Compound, Symmetry, Case, Theory, Result, observed
TaMo6, R-3m, +2% biaxial strain in the (0001) plane, r2SCAN, lattice constant a 4.572 Å; lattice constant c 18.86 Å; density 11.04 g/cm³; mean distance to the nearest neighbour 2.672 Å; shortest distance from Ta to its first shell of neighbours 2.722 Å; longest distance from Ta to its first shell of neighbours 2.797 Å, -
zircon-type LuPO4, I41/amd, -, r2SCAN, lattice constant a 6.796 Å; lattice constant c 5.955 Å; density 6.519 g/cm³; mean distance to the nearest neighbour 1.660 Å, "a = 6.783, c = 5.947 Å (xenotime), density = 6.5 g/cm³ (single crystal, Ce-activated)"
ordered Ta₀.₇₅Nb₀.₂₅N, Pmm2, -, PBEsol, lattice constant a 2.927 Å; lattice constant b 5.736 Å; lattice constant c 5.069 Å; density 13.50 g/cm³; mean distance to the nearest neighbour 2.211 Å, -
NbMoS₃Se, P3m1, +1.5% uniaxial strain parallel to [112̄0], r2SCAN+D3(BJ), lattice constant a 3.286 Å; lattice constant c 12.34 Å; density 5.186 g/cm³; mean distance to the nearest neighbour 2.453 Å; shortest distance from Se to its first shell of neighbours 2.524 Å; longest distance from Se to its first shell of neighbours 2.539 Å, -
RbCdBiI₆, P312, external pressure of 4.5 GPa, r2SCAN, lattice constant a 7.574 Å; lattice constant c 6.973 Å; density 5.601 g/cm³; mean distance to the nearest neighbour 2.973 Å; shortest distance from Cd to its first shell of neighbours 2.918 Å; longest distance from Cd to its first shell of neighbours 2.918 Å, -
Be₃SnS₂Te₂, P3m1, external pressure of 6 GPa, r2SCAN, lattice constant a 3.444 Å; lattice constant c 14.80 Å; density 5.079 g/cm³; mean distance to the nearest neighbour 2.209 Å; mean distance from the Be site to its 4 nearest neighbours 2.186 Å, -
hexagonal Na₃Sb, -, external pressure of 2 GPa, HSE06, lattice constant a 5.189 Å; lattice constant c 9.198 Å; density 2.954 g/cm³; mean distance to the nearest neighbour 3.024 Å; shortest distance from Sb to its first shell of neighbours 2.996 Å; longest distance from Sb to its first shell of neighbours 3.362 Å, "Na3Sb (Na3As type, P63/mmc) at ambient pressure: a = 5.355, c = 9.496 Å, density = 2.67 g/cm³"
Ba2Cu2CoO2S2, I4/mmm, at 3 GPa, PBEsol, lattice constant a 3.827 Å; lattice constant c 19.46 Å; density 6.486 g/cm³; mean distance to the nearest neighbour 2.279 Å; shortest distance from O to its first shell of neighbours 1.914 Å; longest distance from O to its first shell of neighbours 1.914 Å, "Ba2Cu2CoO2S2 (I4/mmm) at ambient pressure: a = 4.064, c = 18.887 Å (298 K, time-of-flight neutron powder diffraction)"
ordered Ga₀.₂₅Al₀.₇₅N, P3m1, -, r2SCAN, lattice constant a 3.125 Å; lattice constant c 10.07 Å; density 4.028 g/cm³; mean distance to the nearest neighbour 1.899 Å; shortest distance from Ga to its first shell of neighbours 1.925 Å; longest distance from Ga to its first shell of neighbours 1.970 Å, -
Ag3AuS2, R32, -, r2SCAN, lattice constant a 7.597 Å; lattice constant c 8.550 Å; density 6.816 g/cm³; mean distance to the nearest neighbour 2.347 Å, "Ag3AuS2 (uytenbogaardtite, R-3c): density = 8.45 g/cm³ (calculated from cell, X-ray)"
BaCa3Se4, P4/mmm, at 6 GPa, r2SCAN, lattice constant a 4.222 Å; lattice constant c 11.82 Å; density 4.519 g/cm³; mean distance to the nearest neighbour 2.879 Å; shortest distance from Ba to its first shell of neighbours 2.986 Å; longest distance from Ba to its first shell of neighbours 3.095 Å, -
SrLu₂Se₄, Fd3̄m, -, r2SCAN, lattice constant a 12.01 Å; density 5.772 g/cm³; mean distance to the nearest neighbour 2.844 Å, "SrLu2Se4 (CaFe2O4 type, Pnma): density = 6.74 g/cm³ (X-ray density)"
ordered Sn₀.₂Ge₀.₈, R3m, external pressure of 1.5 GPa, r2SCAN, lattice constant a 4.115 Å; lattice constant c 50.46 Å; density 5.509 g/cm³; mean distance to the nearest neighbour 2.487 Å; shortest distance from Ge to its first shell of neighbours 2.436 Å; longest distance from Ge to its first shell of neighbours 2.632 Å, -
bcc Ta, -, (111) plane strained biaxially by -1.5%, r2SCAN, lattice constant a 3.292 Å; density 16.86 g/cm³; mean distance to the nearest neighbour 2.831 Å; shortest distance from Ta to its first shell of neighbours 2.831 Å; longest distance from Ta to its first shell of neighbours 2.909 Å; strain normal to the (111) plane 1.579 %, "unstrained Ta (Im-3m): density = 16.6 g/cm³ (at STP); unstrained Ta (cubic, Im-3m): a = 3.303 Å"
YSeF, Pnma, -, PBEsol, lattice constant a 11.39 Å; lattice constant b 4.052 Å; lattice constant c 5.560 Å; density 4.836 g/cm³; mean distance to the nearest neighbour 2.440 Å, "a = 9.912, b = 4.08, c = 6.314 Å (diffraction, on the paper's own axes)"
KAgZn₃O₄, Cm, -, HSE06, lattice constant a 11.99 Å; lattice constant b 3.334 Å; lattice constant c 8.473 Å; density 5.472 g/cm³; mean distance to the nearest neighbour 2.058 Å; β of the conventional cell 133.1 °, -